Computed values

Q: What does DFT (r2SCAN) give for La1 O6 Pt1 Sb1 (space group No. 163)?
A: The cell volume per atom is 14.0 Å3/atom.

Q: What does DFT (PBEsol) give for Au6 Ge1 O8 S1 (space group No. 141)?
A: The cell volume per atom is 13.7 Å3/atom.

Experiment gives AgGaSe2 (I-42d) at ambient pressure a volume of 24.26 Å³/atom (diffraction).
Task: estimate the DFT (PBEsol) result for chalcopyrite AgGaSe2 (space group No. 122) (at 2 GPa).
Answer: cell volume per atom 23.6 Å3/atom

Task: estimate the DFT (r2SCAN) result for Au1 La1 O2 (space group No. 58) (+0.5% biaxial strain in the (010) plane).
Answer: cell volume per atom 17.1 Å3/atom

Task: estimate the DFT (PBEsol) result for Li2 Ni2 O6 Te1 (space group No. 12) (remark: not the ground state).
Answer: cell volume per atom 10.1 Å3/atom

Q: What does SevenNet-0 (machine-learned potential) give for As4 Co3 La2 Mn1 (space group No. 115)?
A: The cell volume per atom is 17.3 Å3/atom.

Q: What does DFT (r2SCAN) give for Cd1 Mg3 Se1 Te4 Zn1 (space group No. 8)?
A: The cell volume per atom is 31.5 Å3/atom.

Q: What does DFT (r2SCAN) give for Al1 Mg1 Te4 Tl1 (space group No. 82)?
A: The cell volume per atom is 34.7 Å3/atom.

Experiment gives unstrained CdS (F-43m) a volume of 24.81 Å³/atom (diffraction).
Task: estimate the PET-OMat-S+D3(BJ) (machine-learned potential) result for CdS (space group R3m) (+1.5% uniaxial strain along [1-100]).
Answer: cell volume per atom 25.3 Å3/atom

As measured, unstrained CF5NS2 (P-1) has a volume of 15.72 Å³/atom (diffraction).
Task: estimate the r2SCAN+D3(BJ) result for CF5NS2 (space group P-1) (+2% biaxial strain in the (100) plane).
Answer: cell volume per atom 14.7 Å3/atom

Task: estimate the DFT (PBEsol) result for Au1 Ga4 Pd1 Sc2 (space group No. 38).
Answer: cell volume per atom 16.8 Å3/atom

Experimentally, Ag3AsS4 (Pmn21) at ambient pressure has a volume of 22.33 Å³/atom (diffraction).
Q: What does DFT (PBEsol) give for Ag3AsS4 (space group Pmn21) (at 0.5 GPa)?
A: The cell volume per atom is 21.6 Å3/atom.

Q: What does SevenNet-l3i5 (machine-learned potential) give for CsSnTe2 (space group I4/mcm)?
A: The cell volume per atom is 41.9 Å3/atom.

Task: estimate the DFT-LDA result for Au1 K3 O2 Rb2 Te1 (space group No. 115).
Answer: cell volume per atom 29.1 Å3/atom

Task: estimate the DFT (PBEsol) result for Al4 Co1 Pt1 Rh2 (space group No. 166).
Answer: cell volume per atom 13.0 Å3/atom

Q: What does DFT (PBEsol) give for Ba2 In9 Sr1 Zn3 (space group No. 42)?
A: The cell volume per atom is 26.1 Å3/atom.